Computed values

| Compound | Space group | Case | Method | Compression modulus [GPa] | measured |
|---|---|---|---|---|---|
| β-Ag<sub>2</sub>Te | P2<sub>1</sub>/c, No. 14 | - | r²SCAN+rVV10 | 60 | bulk modulus = 66.48 GPa (monoclinic beta-Ag2Te, powder, 300 K, high-pressure XRD) |
| Ni3Be | Pm-3m | - | r²SCAN | 209 | - |
| GdAuBi intermetallic | P6<sub>3</sub>/mmc, No. 194 | - | r²SCAN | 68 | - |
| cesium thallium mercury fluoride (CsTlHgF<sub>6</sub>) | P312, No. 149 | - | r²SCAN+rVV10 | 25 | - |
| CsRb2TlSe2 | Pmn21 | - | r²SCAN+rVV10 | 18 | - |
| Cr2N | Pnnm | no spin | GGA-PBE | 287 | Cr2N (P-31m): bulk modulus = 275 GPa |
| Ti2Fe3Si | P63/mmc | - | r²SCAN | 162 | - |
| AlBO<sub>3</sub> | P6<sub>3</sub>22, No. 182 | - | r²SCAN | 218 | AlBO3 (R-3c): bulk modulus = 207.2 GPa (synchrotron powder XRD in a diamond anvil cell at room temperature) |
| zinc thallium arsenide (Zn<sub>4</sub>TlAs<sub>3</sub>) | P4/mmm, No. 123 | - | r²SCAN+rVV10 | 47 | - |
| Na3ICl2 | Cmcm | - | GGA-PBE | 15 | - |
| lithium iron gallium oxide (Li<sub>2</sub>FeGaO<sub>4</sub>) | P2/m, No. 10 | - | r²SCAN+U | 136 | - |
| gadolinium molybdenum oxide (Gd<sub>2</sub>MoO<sub>6</sub>) | Ccce, No. 68 | - | r²SCAN+rVV10 | 125 | - |